AlGaSb2 (space group P3m1); GGA-PBEsol; bulk modulus 53 GPa
Ni3V13 (space group P4/mmm); SCAN (remark: doubtful: it includes the strain energy of another functional's geometry); formation energy -0.08 eV per atom
BCTiW (space group R3m), on the lattice of TiWCN; WC; density of states within about 0.2 eV of the Fermi level 0.346 states/eV per atom; mean Fermi velocity 4.748 10⁵ m/s
Al3GaO6 (space group Cm); GGA-PBE; theoretical smallest direct gap 4.088 eV; vs experiment: Al3GaO6 (alloy, R-3c): band gap 7.88 eV (film, XPS energy-loss onset)
AlIn3N7Sc3 (space group Cm); r²SCAN; formation energy -1.06 eV per atom
In2AsP (space group P-4m2), +2.4% biaxial strain in the (001) plane, other dimensions held; GGA-PBEsol; mean distance to the nearest neighbour 2.618 Å; shortest distance from In to its first shell of neighbours 2.604 Å; longest distance from In to its first shell of neighbours 2.660 Å
As2FeMnO6 (space group Cm), -0.5% biaxial strain in the (001) plane; GGA-PBE; volume 13.3 Å³ per atom
Hg4S3Se (space group P3m1); SevenNet-l3i5 (machine-learned potential); shear modulus (Hill average) 12.84 GPa; Young's modulus (Hill average) 35.30 GPa; elastic constant C11 64.79 GPa; elastic constant C12 41.14 GPa; elastic constant C13 33.94 GPa; elastic constant C33 73.52 GPa
Fe3GeMn6Si2 (space group P-3m1), -2.25% biaxial strain in the (0001) plane, other dimensions held; LAK; density of states within about 0.4 eV of the Fermi level 0.555 states/eV per atom; spin polarisation near the Fermi level -12.84 %; largest spin moment on one atom 2.640 μB
NiO (space group Fm-3m), at 15 GPa; GGA-PBE (remark: doubtful); density of states within about 0.2 eV of the Fermi level 0.893 states/eV per atom; mean Fermi velocity 4.244 10⁵ m/s
Ni4BC (space group I422); GGA-PBEsol; volume 8.4 Å³ per atom
Cd4SeSnTe4 (space group R3m); PET-OMAD-S (machine-learned potential); elastic constant C44 28.61 GPa
CoPdTe4 (space group P2/m), -0.8% biaxial strain in the (001) plane; PET-OMat-S (machine-learned potential); volume 24.1 Å³ per atom
Heusler GeMnNi2 (space group Fm-3m); SCAN; density of states within about 0.2 eV of the Fermi level 0.538 states/eV per atom; mean Fermi velocity 5.101 10⁵ m/s; spin polarisation near the Fermi level -19.52 %; largest spin moment on one atom 3.796 μB
Se5Te3W4 (space group P3m1), -1.5% uniaxial strain along [1-100]; r2SCAN+rVV10 (remark: doubtful); electron effective mass 0.44 electron masses
1T-tantalum disulfide, at 8 GPa; r2SCAN+rVV10; density of states within about 0.2 eV of the Fermi level 0.431 states/eV per atom; mean Fermi velocity 6.037 10⁵ m/s
hafnium silicate (HfSiO4) (space group P-3m1); MACE-MPA-0 (machine-learned potential); volume 22.9 Å³ per atom; vs experiment: HfSiO4 (I41/amd): volume 10.73 Å³/atom (diffraction)
Se4SnZr (space group P-3m1), -2.4% biaxial strain in the (0001) plane; PBE+D3(BJ); strain normal to the (0001) plane 1.495 %
Al3As4Ga (space group Cm); HSE06@PBE; theoretical band gap 1.76 eV; vs experiment: Ga0.25Al0.75As (alloy, F-43m): band gap 2.0 eV (300 K, indirect, Schottky barrier photoresponse)
Sn2V (space group P6422), +1.2% uniaxial strain along [0001]; PET-OMat-S (machine-learned potential); volume 19.9 Å³ per atom; vs experiment: unstrained Sn2V (Fddd): volume 20.24 Å³/atom (diffraction)
anatase titanium dioxide (space group I41/amd), +2% biaxial strain in the (001) plane; PET-MAD-S 1.6 (machine-learned potential); lowest optical phonon at the zone centre (negative if imaginary) 57.86 cm⁻¹
tetraindium tritelluride (In4Te3) (space group R-3m); GGA-PBEsol; volume 29.5 Å³ per atom; vs experiment: In4Te3 (Pnnm): volume 31.62 Å³/atom (diffraction)
Ga4Cl7 (space group R-3m); LDA; theoretical band gap 2.78 eV
NbO8Ta2V (space group Imm2); HSE; magnetic moment 0.32 μB per atom